DFT results

- CsK2Sb (Fm-3m), (110) surface, 12.1 Å film: LAK ionization energy 2.71 eV [measured: CsK2Sb (Fm-3m): ionisation energy 1.9 eV (film, photoemission threshold)]
- Cd2ZnS2Te (010) (#8), 4.1 Å thick layer: r2SCAN meta-GGA ionization energy 6.03 eV
- Rb4KF5 (I4/m), (110) surface, 12.4 Å film: r2SCAN+rVV10 ionization energy 5.78 eV
- PbCdSn2Te4 (C2/m), (010) surface, 4.4 Å film: r2SCAN+rVV10 ionization energy 4.89 eV
- ZnAs2F12 (#2), freestanding sheet, layer count 1: HSE06+D3 ionization energy 12.53 eV
- SrYAuSe3 (P21/m), (010) surface, 6.1 Å film: GAM ionization energy 4.40 eV
- Cs2K2OsO4 (C2/m), (010) surface, 6.4 Å film: r2SCAN+D3(BJ) ionization energy 1.40 eV
- PbZnTe2 (#156), freestanding sheet, thickness of 2 layers: DFT (PBEsol) (remark: doubtful) ionization energy 5.24 eV
- Ag2WSe4, freestanding sheet: DFT (PBEsol) ionization energy 5.07 eV
- Cd3Zn2Se2Te3 (010) (#44), 8.7 Å thick layer: DFT (PBEsol) ionization energy 5.17 eV
- LiInSi2O6 (001) (#15), 7.6 Å thick layer: vdW-DF ionization energy 6.04 eV
- Sc3In2Te6 (110) (#12), 11.9 Å thick layer: r2SCAN meta-GGA ionization energy 4.80 eV
- AlB2P2As (100) (#5), 5.1 Å thick layer: r2SCAN+SOC ionization energy 5.20 eV
- Cs2PbZn2S4 (C2/m), (010) surface, 8.1 Å film: HSE03+SOC ionization energy 4.53 eV
- In3GaPSb3 (Cm), (010) surface, 6.6 Å film: r2SCAN meta-GGA ionization energy 4.98 eV
- Li2CaI4 (010) (#12), 11.4 Å thick layer: DFT (PBEsol) ionization energy 5.83 eV
- WSTe, freestanding sheet: HISS+SOC ionization energy 5.13 eV
- CaV3O8 (110) (#12), 14.0 Å thick layer: vdW-DF2 ionization energy 5.39 eV
- MgCdZn3Te5 (100) (#44), 6.6 Å thick layer: HSE06 hybrid DFT ionization energy 5.73 eV
- Mg2Cd3STe4 (11-20) (#160), 8.9 Å thick layer: vdW-DF-cx ionization energy 5.44 eV
- TaOI2 (C2/m), sheet, 1 layer: r2SCAN+rVV10 ionization energy 5.28 eV
- YRuO4 (001) (#14), 7.2 Å thick layer: HSE06 hybrid DFT ionization energy 5.03 eV
- GeTe (#166), freestanding sheet, thickness of 2 layers: MS1 ionization energy 4.18 eV
- Bi3PS3 (010) (#11), 4.1 Å thick layer: HSE06 hybrid DFT ionization energy 5.56 eV